When monoclinic hafnium(IV) silicate (HfSiO₄) in P2₁, #4 (-3% biaxial strain in the (001) plane) is calculated with r2SCAN, the volume is 18.9 A^3/atom. Experiment gives unstrained HfSiO4 (I41/amd) a volume of 10.73 Å³/atom (diffraction). When hexagonal HgMg₂Pt in P6₃/mmc, #194 is calculated with PET-OMAD-S (machine-learned potential), the volume is 19.2 A^3/atom.